Pd7Al12 (P3m1) by r²SCAN => volume 16 Å³ per atom
MnRhP (P-62m), (20-21) surface, another cut by r²SCAN => surface energy 1.4 J/m²
monoclinic Sn4CuNi2CoLi4 (P2_1/m, no. 11) by r²SCAN => formation energy -0.2 eV per atom
K3SiPo3 (C2/c), interstitial H by the study of a defect (r2SCAN+rVV10, against HSE06's band edges) => defect's formation energy in mid-gap, under the growth that favours it 1.66 eV, formation energy of interstitial H⁺ at the valence-band top 0.71 eV
hexagonal Pd7Ru (P6_3/mmc, no. 194) by r²SCAN => formation energy 0.1 eV per atom
tetragonal tetrapalladium sulfide (I4/mmm, no. 139), (100) surface by RPBE => adsorption energy of H by RPBE -0.45 eV
CsBaCaH3S (I4mm) by PBEsol ΔSCF, scaled to measurement => estimated energy of Ce³⁺'s lowest 4f-5d absorption 2.17 eV
triclinic Al2MgSi10O24 (P1, no. 1) by r²SCAN => energy above competing phases 85 meV/atom, cohesive energy 6.33 eV/atom
hexagonal Mo2BeN4 (P6_3/mmc, no. 194), (11-22) surface by r²SCAN => work function 5.8 eV
rhombohedral Ta4Ca3O12F2 (R-3m, no. 166), (10-11) surface by r²SCAN => surface energy 1.2 J/m²
rhombohedral Rh3Tm2Ge (R-3m, no. 166), (11-23) surface by r²SCAN => work function 3.9 eV
Ta4Mo9Sb4 (C2/m) by r²SCAN => volume 18 Å³ per atom
trigonal Co10Fe2K3As36 (P-3, no. 147), H_i by r²SCAN => binding energy of one added H atom -1.07 eV, volume that one added H atom takes up 5.4 Å³, change of the cell's net moment with one H atom added 1.96 μB
rhombohedral Al3WSc2 (R-3m, no. 166), (01-12) surface by r²SCAN => surface energy 1.9 J/m²
rhombohedral Pd4Sb (R-3m, no. 166), (02-21) surface by r²SCAN => surface energy 1.1 J/m²
La4Cu2Te3 (Cmc21) by r²SCAN => computed band gap 0.0 eV
cubic IrPaSi (F-43m, no. 216) by r²SCAN => formation energy -0.7 eV per atom
InGeAsO6 (P312) by r2SCAN+rVV10 => bulk modulus 202 GPa
hexagonal Pt3Nd7 (P6_3mc, no. 186) by r²SCAN => formation energy -0.8 eV per atom
orthorhombic Ti3Lu2Rb2O10 (Pbca, no. 61) by r²SCAN => volume 13 Å³ per atom
rhombohedral RuW3Hf2 (R-3m, no. 166), (02-21) surface by r²SCAN => work function 4.3 eV
orthorhombic Zn3MgAs3 (Imm2, no. 44), (501) surface by r²SCAN => surface energy 0.5 J/m²
monoclinic AsP3S6 (P2_1/m, no. 11) by HSE06+D3 => formation energy -0.2 eV per atom
RaLaTi2O6 (Pm-3m) by r2SCAN+rVV10 => formation energy -3.5 eV per atom
Mg2Zn2Ti3O10 (C2/c) by HSE06 => volume 11 Å³ per atom
monoclinic Al2H6B3C3P5O20 (P2_1, no. 4) by r²SCAN => hole self-trapping energy 0.29 eV, depth of the self-trapped hole's level 1.70 eV
Au4Hf3O8 (R-3m), (11-20) surface by r²SCAN => surface energy 0.8 J/m²
Nb4CuGe3 (I4/mcm) by r²SCAN => formation energy -0.4 eV per atom
monoclinic Ba4P2S (Cc, no. 9) by HSE06 => computed least direct gap 1.84 eV
monoclinic Bi3Sb2I2F13 (Cc, no. 9) by r2SCAN+D4 => formation energy -2.3 eV per atom
monoclinic Sc4MnY7N12 (Cm, no. 8) by r2SCANh => magnetic moment 0.0 μB per atom
Nb5WOs2 (P-4m2) by r²SCAN => formation energy -0.3 eV per atom